Calculated properties

barium zinc oxysulfide (BaZnOS) (Cmcm) by r²SCAN+D3(BJ)-ATM => mean electronic relative permittivity 4.753, long-wavelength refractive index (mean over directions) 2.180
marshite (copper(I) iodide) by PBEsol+D3(BJ) (remark: doubtful) => mean electronic relative permittivity 6.847, long-wavelength refractive index (mean over directions) 2.617; vs experiment: electronic permittivity = 5.5 (optical dielectric constant), refractive index = 2.346 (at 589 nm, 298 K)
Cd2MgTe3 (I-4m2) by PBEsol (remark: doubtful) => mean electronic relative permittivity 7.660
Sc₄InAlN₆ (C2/m) by PBE (remark: doubtful) => mean electronic relative permittivity 9.234, long-wavelength refractive index (mean over directions) 3.039
Ga₂PAs (Pmn2₁), (001)-plane biaxial strain: -2% by PBEsol (remark: doubtful) => mean electronic relative permittivity 11.84, long-wavelength refractive index (mean over directions) 3.441
HfSnS₂Se₂ (P3m1), (0001)-plane biaxial strain: -1.5% by PBE+D3(BJ) (remark: doubtful) => mean electronic relative permittivity 10.17, long-wavelength refractive index (mean over directions) 3.189
K₄Ag₂AsBi (Amm2), (001)-plane biaxial strain: +1.5% by PBEsol (remark: doubtful) => mean electronic relative permittivity 7.766, long-wavelength refractive index (mean over directions) 2.787
rutile germanium dioxide, relaxed from the Pnnm structure by PBE (remark: doubtful) => mean electronic relative permittivity 4.564, long-wavelength refractive index (mean over directions) 2.136; vs experiment: electronic permittivity = 4.4 (along c), refractive index = 2.05 (tetragonal, rutile)
ZB indium phosphide by PBEsol (remark: doubtful) => mean electronic relative permittivity 12.13, long-wavelength refractive index (mean over directions) 3.482; vs experiment: electronic permittivity = 9.6 (table mostly at 300 K), refractive index = 3.134 (at 2000 nm)
silica (SiO₂) (P6₃22) by PBE => mean electronic relative permittivity 2.157; vs experiment: SiO2 (amorphous): electronic permittivity = 2.13
SiSSe (P3m1), applied [11̄00]–[0001] shear of +1.5% by LDA => mean electronic relative permittivity 8.990, long-wavelength refractive index (mean over directions) 2.998
beta-LiAsSe₂ by PBE (remark: doubtful) => mean electronic relative permittivity 13.30, long-wavelength refractive index (mean over directions) 3.647
SnSiO₄ (Cmmm), (100)-plane biaxial strain: +1.6% by r²SCAN+D3(BJ) => mean electronic relative permittivity 3.970
CdS (P63mc) by LDA (remark: doubtful) => mean electronic relative permittivity 6.725, long-wavelength refractive index (mean over directions) 2.593; vs experiment: CdS (phase not stated): refractive index = 2.5 (average index, visible); CdS (wurtzite, P63mc): electronic permittivity = 5.2 (averaged)
TiSiC₂ (P3m1) by LDA (remark: doubtful) => mean electronic relative permittivity 13.04, long-wavelength refractive index (mean over directions) 3.611
h-ScN (P63/mmc) by PBEsol (remark: doubtful) => mean electronic relative permittivity 8.226, long-wavelength refractive index (mean over directions) 2.868; vs experiment: ScN (Fm-3m): electronic permittivity = 8.3 (film, spectroscopic ellipsometry), refractive index = 2.46